Q: What does BEEF-vdW give for Sc4AsTeSeS in P2/m (on the lattice of Sc4SbTeSeS)?
A: The mean density of states in a window of roughly ±0.2 eV centred on E$_{F}$ is 0.560 states/eV per atom.

Task: estimate the DFT-PBEsol result for NaFeF3 in Cmcm (+2% uniaxial strain along [010]).
Answer: mean density of states in a window of roughly ±0.2 eV centred on E$_{F}$ 0.615 states/eV per atom, electron spin polarization in an energy window around E$_{F}$ -100 %, largest on-site spin moment 3.647 μB, elastic strain energy 0.630 meV/atom and stress along the uniaxial loading direction (positive for tension) 1.287 GPa
Experimentally, unstrained NaFeF3 (Pnma) has an ordered moment of 4.242 μB (for Fe, powder neutron diffraction).

Q: What does DFT (LDA) give for Ti$_{2}$Ag$_{3}$ in I4/mmm, #139 (at 10 GPa)?
A: The mean density of states in a window of roughly ±0.2 eV centred on E$_{F}$ is 1.220 states/eV per atom and the largest on-site spin moment is 0.000 μB.

Q: What does mBEEF give for Fe$_{3}$Ge in Fm-3m, #225 (spins ferromagnetic)?
A: The mean density of states in a window of roughly ±0.2 eV centred on E$_{F}$ is 0.791 states/eV per atom, the mean carrier speed at the Fermi energy is 3.568 10⁵ m/s, the electron spin polarization in an energy window around E$_{F}$ is -48.50 % and the largest on-site spin moment is 2.579 μB.
Experimentally, Fe3Ge (Pm-3m) has an ordered moment of 2.2 μB (for Fe, magnetization and Mossbauer spectroscopy).

Task: estimate the DFT (LDA) result for Zr$_{2}$PdSi$_{2}$ in Immm, #71 (at 1.5 GPa).
Answer: mean density of states in a window of roughly ±0.2 eV centred on E$_{F}$ 0.641 states/eV per atom

Task: estimate the SG4 result for TaNb$_{6}$ in I4/mmm, #139 (+2.4% biaxial strain in the (001) plane).
Answer: mean density of states in a window of roughly ±0.2 eV centred on E$_{F}$ 1.565 states/eV per atom

Q: What does r2SCAN+rVV10 give for NbSnSSe$_{3}$ in Cm, #8?
A: The mean density of states in a window of roughly ±0.2 eV centred on E$_{F}$ is 0.400 states/eV per atom.

Task: estimate the DFT (r2SCAN) result for URhGa$_{5}$ in P4/mmm, #123 (+0.8% uniaxial strain along [100]).
Answer: mean density of states in a window of roughly ±0.2 eV centred on E$_{F}$ 0.473 states/eV per atom, elastic strain energy 0.690 meV/atom and stress along the uniaxial loading direction (positive for tension) 1.556 GPa

Q: What does DFT (LDA) give for ZnSiS in P3m1, #156?
A: The mean density of states in a window of roughly ±0.2 eV centred on E$_{F}$ is 0.302 states/eV per atom and the mean carrier speed at the Fermi energy is 8.725 10⁵ m/s.

Q: What does DFT-PBEsol give for HfNb2N in Cmc21?
A: The mean density of states in a window of roughly ±0.2 eV centred on E$_{F}$ is 0.687 states/eV per atom.

Task: estimate the DFT-PBEsol result for CeAgAuGa$_{2}$ in P4/nmm, #129.
Answer: mean density of states in a window of roughly ±0.2 eV centred on E$_{F}$ 2.038 states/eV per atom, electron spin polarization in an energy window around E$_{F}$ 63.20 % and largest on-site spin moment 0.667 μB

Task: estimate the DFT (LDA) result for TiRuPt$_{2}$Si$_{5}$ in P3m1, #156.
Answer: mean density of states in a window of roughly ±0.2 eV centred on E$_{F}$ 0.368 states/eV per atom

Task: estimate the DFT (r2SCAN) result for CoZrNi$_{2}$Si$_{4}$ in Pmm2, #25 (on the lattice of CoPtNi2Si4).
Answer: mean density of states in a window of roughly ±0.2 eV centred on E$_{F}$ 0.458 states/eV per atom

Task: estimate the LAK result for CrRh$_{3}$ in Pm-3m, #221.
Answer: mean density of states in a window of roughly ±0.2 eV centred on E$_{F}$ 0.974 states/eV per atom, mean carrier speed at the Fermi energy 5.168 10⁵ m/s, electron spin polarization in an energy window around E$_{F}$ 23.75 % and largest on-site spin moment 3.004 μB

Q: What does MS-B86bl give for YbMn$_{2}$Pb$_{2}$ in I4/mmm, #139 (remark: not the ground state; doubtful: it relaxed to a cell whose proportions differ from the given one's by over 8%; 4f moments left out)?
A: The mean density of states in a window of roughly ±0.2 eV centred on E$_{F}$ is 0.505 states/eV per atom, the electron spin polarization in an energy window around E$_{F}$ is -17.75 % and the largest on-site spin moment is 4.054 μB.

Q: What does vdW-DF-cx give for Sn$_{3}$S in Pmm2, #25 (+2% biaxial strain in the (001) plane) (remark: doubtful: the k-mesh, or the interpolation on it, may be too coarse)?
A: The mean density of states in a window of roughly ±0.2 eV centred on E$_{F}$ is 0.420 states/eV per atom and the mean carrier speed at the Fermi energy is 7.309 10⁵ m/s.

Q: What does DFT (LDA) give for Ni7Ge in P-6m2?
A: The mean density of states in a window of roughly ±0.2 eV centred on E$_{F}$ is 1.632 states/eV per atom, the electron spin polarization in an energy window around E$_{F}$ is -49.24 % and the largest on-site spin moment is 0.440 μB.

Task: estimate the DFT-PBEsol result for ZrRu$_{3}$N$_{4}$ in Cmmm, #65 (at 6 GPa).
Answer: mean density of states in a window of roughly ±0.2 eV centred on E$_{F}$ 0.893 states/eV per atom

Task: estimate the optB88-vdW result for InAs (indium arsenide) in P6$_{3}$/mmc, #194.
Answer: mean density of states in a window of roughly ±0.2 eV centred on E$_{F}$ 0.409 states/eV per atom and mean carrier speed at the Fermi energy 7.454 10⁵ m/s

Q: What does TPSS give for GePb$_{3}$ in Pmmn, #59?
A: The mean density of states in a window of roughly ±0.2 eV centred on E$_{F}$ is 0.254 states/eV per atom.

Task: estimate the hybrid DFT (HSE06) result for RhPdP in P4/nmm, #129.
Answer: mean density of states in a window of roughly ±0.2 eV centred on E$_{F}$ 0.143 states/eV per atom, modulus of rigidity (Hill average) 68.27 GPa, Young's modulus (Voigt–Reuss–Hill average) 182.9 GPa, elastic modulus C$_{11}$ 262.6 GPa, elastic modulus C$_{12}$ 155.9 GPa and elastic modulus C$_{13}$ 127.7 GPa

Task: estimate the DFT-PBEsol result for ErNiAs in F-43m, #216.
Answer: mean density of states in a window of roughly ±0.2 eV centred on E$_{F}$ 2.410 states/eV per atom, mean carrier speed at the Fermi energy 0.492 10⁵ m/s, electron spin polarization in an energy window around E$_{F}$ -93.98 %, modulus of rigidity (Hill average) 42.38 GPa, Young's modulus (Voigt–Reuss–Hill average) 112.0 GPa and elastic modulus C$_{11}$ 188.1 GPa

Q: What does DFT-PBEsol give for YRu2Cd3 in P6/mmm (at 15 GPa)?
A: The mean density of states in a window of roughly ±0.2 eV centred on E$_{F}$ is 0.856 states/eV per atom.

Task: estimate the rSCAN result for Mo$_{3}$CrAl$_{2}$C$_{2}$ in P3m1, #156.
Answer: mean density of states in a window of roughly ±0.2 eV centred on E$_{F}$ 0.581 states/eV per atom

Q: What does vdW-DF3-opt1 give for WCu in Pmma, #51 (on the lattice of WIr)?
A: The mean density of states in a window of roughly ±0.2 eV centred on E$_{F}$ is 0.664 states/eV per atom and the mean carrier speed at the Fermi energy is 4.415 10⁵ m/s.

Task: estimate the DFT (r2SCAN) result for Lu$_{3}$PbC in Pm-3m, #221 (on the lattice of Lu3SnC).
Answer: mean density of states in a window of roughly ±0.2 eV centred on E$_{F}$ 0.411 states/eV per atom, modulus of rigidity (Hill average) 72.92 GPa, Young's modulus (Voigt–Reuss–Hill average) 175.8 GPa, elastic modulus C$_{11}$ 213.5 GPa, elastic modulus C$_{12}$ 42.69 GPa and elastic modulus C$_{44}$ 65.61 GPa

Task: estimate the hybrid DFT (HSE06) result for RhCo$_{3}$Ag$_{2}$ in Amm2, #38.
Answer: mean density of states in a window of roughly ±0.2 eV centred on E$_{F}$ 0.311 states/eV per atom, electron spin polarization in an energy window around E$_{F}$ -4.56 % and largest on-site spin moment 2.399 μB

Task: estimate the DFT-PBEsol result for CsCl-type indium monotelluride (at 1.5 GPa).
Answer: mean density of states in a window of roughly ±0.2 eV centred on E$_{F}$ 0.642 states/eV per atom and mean carrier speed at the Fermi energy 8.025 10⁵ m/s

Task: estimate the hybrid DFT (HSE06) result for MnNi$_{3}$Pt in I4mm, #107 (remark: not the ground state).
Answer: mean density of states in a window of roughly ±0.2 eV centred on E$_{F}$ 0.216 states/eV per atom, electron spin polarization in an energy window around E$_{F}$ -4.63 % and largest on-site spin moment 3.912 μB

Q: What does DFT (r2SCAN) give for Cu$_{2}$In$_{3}$Sn in Cmmm, #65?
A: The mean density of states in a window of roughly ±0.2 eV centred on E$_{F}$ is 0.395 states/eV per atom.

Task: estimate the SCAN+rVV10 result for CdPtSn in F-43m, #216 (on the lattice of MgPtSn).
Answer: mean density of states in a window of roughly ±0.2 eV centred on E$_{F}$ 0.359 states/eV per atom and mean carrier speed at the Fermi energy 11.57 10⁵ m/s

Q: What does DFT (r2SCAN) give for Sc$_{5}$C in R-3m, #166 (+3% shear strain between [11-20] and [1-100])?
A: The mean density of states in a window of roughly ±0.2 eV centred on E$_{F}$ is 1.367 states/eV per atom, the elastic strain energy is 2.662 meV/atom and the shearing stress (τ) is 1.316 GPa.